DFT results

## Cs1 S2 Sc1 (No. 194)
PET-OMAD-S (machine-learned potential) results
G_VRH: 29.73 GPa
Young's modulus (Voigt–Reuss–Hill average): 74.48 GPa
elastic tensor component C11: 85.78 GPa
elastic tensor component C12: 29.79 GPa
elastic tensor component C13: 27.88 GPa
elastic tensor component C33: 111.9 GPa

## Ag1 Co3 Ir2 (No. 156), (11-20)-oriented surface, 8.0 Å film
HSE06 results
DOS near E_F (about ±0.2 eV): 0.239 states/eV per atom
spin polarisation in the vicinity of the Fermi level: -9.10 %
largest local spin magnetic moment μ_spin: 2.348 μ_B

## Ge9 Sn1 (No. 8)
GAM results
DOS near E_F (about ±0.4 eV): 0.029 states/eV per atom

## Mo1 Rh2 Ti3 (No. 164)
AM05 results
DOS near E_F (about ±0.4 eV): 0.557 states/eV per atom

## B2 Mo1 Ni1 (No. 11)
rVV10 results
DOS near E_F (about ±0.2 eV): 0.263 states/eV per atom

## Hf3 N4 Ta1 (No. 25), neutral C_i defect, 32-atom cell
HISS results
DOS near E_F (about ±0.4 eV): 0.214 states/eV per atom

## Fe1 Mn1 Pt1 Ti1 (No. 216)
GGA-PBEsol results
cell volume per atom: 13.4 Å3/atom

## F5 In1 Mg1 (No. 15), neutral V_F defect (site 1 of 3), 28-atom cell
TASK results
remark: doubtful: differences from other cells or methods may come from unequal k-meshes, smearings or other settings
largest local spin magnetic moment μ_spin: 0.391 μ_B

## Cu5 Rh2 (No. 15)
LDA results
remark: doubtful: it includes the strain energy of another functional's geometry
E_f: 0.12 eV per atom

## TlCuS (P4/nmm), Zn substituting for Cu, 1 in 8
rVV10 results
calculated energy separation between the highest filled and lowest empty states: 0.000 eV

## As1 P5 Y6 (No. 12), neutral Ar_i defect, 36-atom cell
r²SCAN results
greatest distance moved by any host atom: 0.256 Å

## As1 Bi2 La4 N2 (No. 12), (0 1 0)-oriented surface, 6.2 Å film
HSE06 results
calculated energy gap: 0.00 eV

## V4In2CN (P-3m1), Si substituting for C, 1 in 4
r²SCAN results
unit cell dimension a: 3.106 Å
unit cell dimension c: 13.21 Å
average bond length at the dopant site (6 nearest neighbors): 2.275 Å
volume change per atom: 5.102 %

## ZrTi2Pd3GeSi2 (Cm)
r²SCAN results
calculated energy gap: 0.81 eV

## C3 Nb2 Y2 (No. 2), neutral V_C defect (next to 3 Nb and 3 Y), 35-atom cell, from the pure elements
r2SCAN+D3(BJ)-ATM results
remark: doubtful: it includes the strain energy of another functional's geometry
E_f: 2.33 eV

## O9 Sc1 Sr3 Ti2 (No. 164), neutral V_Ti defect, 30-atom cell, from the pure elements
r²SCAN results
E_f: 18.16 eV

## Fe2 Ni1 Pd3 (No. 12), (1 0 0)-oriented surface, 3.9 Å film
r²SCAN results
surface energy σ: 1.87 J/m2

## Hg2 Mg3 Se5 (No. 119)
GGA-PBEsol results
elastic tensor component C13: 43.24 GPa
elastic tensor component C33: 56.16 GPa
elastic tensor component C44: 21.67 GPa
Poisson's ratio (Voigt–Reuss–Hill average): 0.364
isotropic aggregate V_P: 3.584 km s⁻¹
transverse elastic wave velocity in the polycrystal: 1.656 km s⁻¹

## Co1 Cu3 Y4 (No. 25), Mn_Co defect, 1 in 4
r²SCAN results
DOS near E_F (about ±0.4 eV): 0.784 states/eV per atom
spin polarisation in the vicinity of the Fermi level: -12.36 %
net spin magnetisation per cell: 4.331 μ_B
largest local spin magnetic moment μ_spin: 3.846 μ_B

## Pd4Au3Sn2 (C2/m), (010) surface, 4.1 Å film
WC results
calculated energy gap: 0.00 eV

## Co1 Mo2 Rh5 (No. 38)
HSE06 results
total magnetic moment per atom: 0.32 μ_B/atom

## InNiO3 (Pnma), (100) surface, 10.6 Å film
HSE06 results
remark: doubtful
electron affinity χ: 6.12 eV

## arsenic trioxide (No. 5), ultrathin sheet, 1 layer
BEEF-vdW results
electron affinity χ: 2.02 eV

## MgCd2Se3 (Imm2), (010) surface, 6.4 Å film
HSE06 results
calculated E_g (direct): 2.776 eV

## metacinnabar (mercury sulfide), As_Hg defect, 1 in 27
r²SCAN results
substitution energy E_sub: 1.60 eV

## Pd6NiCu (P4/mmm), neutral Ni-on-Cu antisite, 32-atom cell
r²SCAN results
remark: doubtful: the cells may be in different spin or electronic states, so their differences needn't come from the stated change
DOS near E_F (about ±0.4 eV): 1.084 states/eV per atom
spin polarisation in the vicinity of the Fermi level: -43.18 %
net spin magnetisation per cell: 12.07 μ_B
largest local spin magnetic moment μ_spin: 1.175 μ_B

## Au1 Fe1 Pd2 (No. 123), Mn_Fe defect, 1 in 8
MS-B86bl results
DOS near E_F (about ±0.4 eV): 0.608 states/eV per atom
spin polarisation in the vicinity of the Fermi level: -50.26 %
net spin magnetisation per cell: 31.22 μ_B
largest local spin magnetic moment μ_spin: 3.921 μ_B

## Ni3 Sn2 (No. 166), (10-11)-oriented surface, 8.8 Å film
LDA results
DOS near E_F (about ±0.2 eV): 0.756 states/eV per atom

## wolframite-type scandium niobate (No. 13), vanadium-for-niobium substitution, 25% V
HSE06 results
calculated largest spacing between adjacent energy levels near the Fermi level: 4.078 eV
calculated energy separation between the highest filled and lowest empty states: 4.078 eV
experiment: undoped ScNbO4 (monoclinic wolframite-type, P2/c): band gap 4.8 eV (powder, UV-vis diffuse reflectance)

## Cr1 S6 V2 (No. 12)
r2SCAN+D3(BJ) results
unit cell dimension a: 15.03 Å
lattice parameter b: 3.257 Å
unit cell dimension c: 6.977 Å
volumetric mass density: 3.545 g/cm^3
average nearest-neighbor distance ⟨d_NN⟩: 2.348 Å
conventional-cell β: 108.2 deg

## Co1 Fe7 (No. 139)
PBEsol+DMFT results
largest long-lived d-shell local moment in the paramagnetic state: 2.028 μ_B
largest instantaneous d-shell magnetic moment: 2.472 μ_B

## Cu1 O1 Y3 (No. 63)
BEEF-vdW results
DOS near E_F (about ±0.4 eV): 0.799 states/eV per atom